Calculated properties

## TlPa3O8 in P63/mmc
r2SCAN+rVV10 results
shear modulus μ: 50 GPa
E: 131 GPa

## RbTlCa₂Re₂O₁₀ in P4/nmm, No. 129
DFT-r2SCAN results
shear modulus μ: 9 GPa
E: 26 GPa

## TiNbB2 in Cmcm
DFT-r2SCAN results
shear modulus μ: 143 GPa
E: 351 GPa

## Mg₂Sc₂Te₅ in P6₃/mmc, No. 194
DFT-r2SCAN results
shear modulus μ: 16 GPa
E: 40 GPa

## Rb₆In₂NHS₅ in P1, No. 1
r2SCAN+rVV10 results
shear modulus μ: 9 GPa
E: 23 GPa

## CrTaO4 in P-421m
DFT-r2SCAN results
shear modulus μ: 113 GPa
E: 292 GPa
experiment: CrTaO4 (alloy, P42/mnm): shear modulus 107 GPa, Young's modulus 268 GPa

## Sc₂Zr₇N₁₀ in P6₃/mmc, No. 194
DFT-r2SCAN results
shear modulus μ: 114 GPa
E: 292 GPa

## Zr₃Pb₂C₂ in R3̄m, No. 166
DFT-PBEsol results
shear modulus μ: 70 GPa
E: 174 GPa

## Sc₃Zr₆Ga₂Ge₆Te in P4̄m2, No. 115
r2SCAN+rVV10 results
shear modulus μ: 63 GPa
E: 156 GPa

## Ba₂Sc₈Ir₅Pd₃ in I4/mmm, No. 139
DFT-PBEsol results
shear modulus μ: 28 GPa
E: 73 GPa

## BaCa₂H₆ in P6̄2m, No. 189
DFT-r2SCAN results
shear modulus μ: 29 GPa
E: 70 GPa

## tin sesquiselenide in R3̄m, No. 166
r2SCAN+rVV10 results
shear modulus μ: 17 GPa
E: 44 GPa

## ordered Ba₀.₅Sr₄.₅Be₂TiN₆ in P2₁/m, No. 11
DFT-r2SCAN results
shear modulus μ: 32 GPa
E: 85 GPa

## Cu₄S₃ in P3̄m1, No. 164
DFT-r2SCAN results
shear modulus μ: 23 GPa
E: 64 GPa

## Ba₅Sc₂Hf₂O₁₁F₂ in I4/mmm, No. 139
DFT-r2SCAN results
shear modulus μ: 64 GPa
E: 164 GPa

## BaCa₂Ru₂O₇ in Cmc2₁, No. 36
DFT-r2SCAN results
shear modulus μ: 67 GPa
E: 177 GPa

## Ti4IrSe8 in P-3m1
DFT-r2SCAN results
shear modulus μ: 47 GPa
E: 115 GPa

## Ni₂SnTe₂Se in P2₁, No. 4
DFT-r2SCAN results
shear modulus μ: 46 GPa
E: 118 GPa

## Ta₅Ni₂₁Pt₅Te₁₀ in I4, No. 79
DFT-r2SCAN results
shear modulus μ: 42 GPa
E: 104 GPa

## Li₂PtSn in F4̄3m, No. 216
r2SCAN+rVV10 results
shear modulus μ: 34 GPa
E: 91 GPa

## ZnWO4 in P2/c
DFT-r2SCAN results
shear modulus μ: 55 GPa
E: 149 GPa

## KLaCu₂Sb₂S₆ in Pmn2₁, No. 31
r2SCAN+rVV10 results
shear modulus μ: 23 GPa
E: 59 GPa

## YBiOS₂ in P4/nmm, No. 129
DFT-r2SCAN results
shear modulus μ: 26 GPa
E: 70 GPa

## MoOsC in Pnnm, No. 58
DFT-r2SCAN results
shear modulus μ: 235 GPa
E: 582 GPa